DFT results

Calculations on the (110) surface of Cs2NaScI6 (space group Fm-3m, No. 225) (thickness t = 16.8 Å) with MACE-MPA-0 (machine-learned potential) yield a surface energy of 0.1 J m⁻².
Calculations on substitutional bromine on the sulfur site (site 2 of 3) in TiSn3S4Se4 (space group Cm, No. 8) (on 1 of 8 sublattice sites) with DFT (r2SCAN) yield an a of 12.78 Å, a b lattice parameter of 7.655 Å, a unit cell dimension c of 7.446 Å, a ⟨d⟩ from the doped site to its 3 NNs of 2.876 Å and an atomic volume change ΔΩ/Ω0 of 1.558 %.
Calculations on substitutional bismuth on the selenium site (next to 3 W) in WMoSe2S2 (space group P3m1, No. 156) (on 1 of 8 sublattice sites) with DFT (r2SCAN) (remark: doubtful: the moment doesn't fit the electron count, so bands are partly filled on this k-mesh) yield a calculated largest gap near EF of 0.507 eV and a calculated HOMO-LUMO energy gap ΔEHL of 0.000 eV. In the lab, WMoSe2S2 (alloy, P63/mmc) shows an optical gap of 1.74 eV (nanostructure, UV-Vis absorbance).
Calculations on the (100) surface of Cd4HgS5 (space group I-4m2) (4.2 Å film) with LAK (remark: doubtful: it includes the strain energy of another functional's geometry) yield a surface energy of 0.4 J m⁻².
Calculations on TiNbO4 (space group Cm, No. 8) with DFT (LDA) yield a ΔHf of -3.1 eV per atom.
Calculations on a neutral selenium-on-sulfur antisite (site 1 of 3) in Ga8Se5S3 (space group P3m1, No. 156) (supercell size: 48 atoms, reference: pure elements) with rVV10 yield a defect formation enthalpy ΔHf of 0.3 eV.
With DFT (r2SCAN), we obtain for the (100) surface of layered perovskite KLaTiO4 (thickness t = 5.7 Å) (remark: doubtful: it includes the strain energy of another functional's geometry) a surface energy of 1.0 J m⁻².
Calculations on AgW (space group Pm-3m, No. 221) with SevenNet-0 (machine-learned potential) yield an average volume per atom of 17 Å³ per atom.